{"formula": "rhombohedral In2GaAlO6", "sg": "R3", "xc": "DFT-PBEsol", "formation energy from the elements [eV atom⁻¹]": -2.07}
{"formula": "orthorhombic RuNbO4", "sg": "Cmmm", "xc": "DFT-PBEsol", "formation energy from the elements [eV atom⁻¹]": -1.87}
{"formula": "trigonal GaAl5P3As3", "sg": "P3m1", "xc": "DFT (r2SCAN)", "formation energy from the elements [eV atom⁻¹]": -0.65}
{"formula": "monoclinic AgPS3", "sg": "C2/m", "xc": "rev-vdW-DF2", "remark": "doubtful: it includes the strain energy of another functional's geometry", "formation energy from the elements [eV atom⁻¹]": -0.21}
{"formula": "orthorhombic-I hafnium oxide", "sg": "Pbca", "xc": "DFT (r2SCAN)", "remark": "doubtful: it includes the strain energy of another functional's geometry", "formation energy from the elements [eV atom⁻¹]": -3.92, "expt.": "HfO2 (P21/c): formation enthalpy -1145 kJ/mol (298 K, Barin thermochemical tables)"}
{"formula": "Mg2PtSi", "sg": "P63/mmc", "xc": "DFT-PBEsol", "formation energy from the elements [eV atom⁻¹]": -0.65}
{"formula": "Pb2ZrHfO6", "sg": "Pmm2", "xc": "DFT-PBEsol", "formation energy from the elements [eV atom⁻¹]": -2.54}
{"formula": "WMoSeTe3", "sg": "P3m1", "xc": "DFT-PBE", "remark": "doubtful: it includes the strain energy of another functional's geometry", "formation energy from the elements [eV atom⁻¹]": -0.26}
{"formula": "D03 TaW3", "xc": "DFT-PBE", "remark": "doubtful: it includes the strain energy of another functional's geometry", "formation energy from the elements [eV atom⁻¹]": -0.04}
{"formula": "tetragonal RhIrAl2", "sg": "P4/mmm", "xc": "r²SCAN+rVV10", "remark": "doubtful: it includes the strain energy of another functional's geometry", "formation energy from the elements [eV atom⁻¹]": -1.11}
{"formula": "orthorhombic InGaPSb", "sg": "Pmm2", "xc": "SCAN", "remark": "doubtful: it includes the strain energy of another functional's geometry", "formation energy from the elements [eV atom⁻¹]": -0.19}
{"formula": "tetragonal Hf3Si2", "sg": "P4/mbm", "xc": "PET-OMat-S (machine-learned potential)", "formation energy from the elements [eV atom⁻¹]": -0.80}
{"formula": "hexagonal Ti3B2Si", "sg": "P63/mmc", "xc": "PET-MAD-S 1.6 (machine-learned potential)", "formation energy from the elements [eV atom⁻¹]": -0.46}
{"formula": "orthorhombic TaNb3N4", "sg": "Pmm2", "xc": "MACE-MPA-0 (machine-learned potential)", "formation energy from the elements [eV atom⁻¹]": -0.99}
{"formula": "tetragonal yttrium niobate", "sg": "P-4m2", "xc": "DFT-PBE", "remark": "doubtful: it includes the strain energy of another functional's geometry", "formation energy from the elements [eV atom⁻¹]": -3.04}
{"formula": "orthorhombic Fe2CoPt", "sg": "Amm2", "xc": "MACE-MPA-0 (machine-learned potential)", "formation energy from the elements [eV atom⁻¹]": -0.10}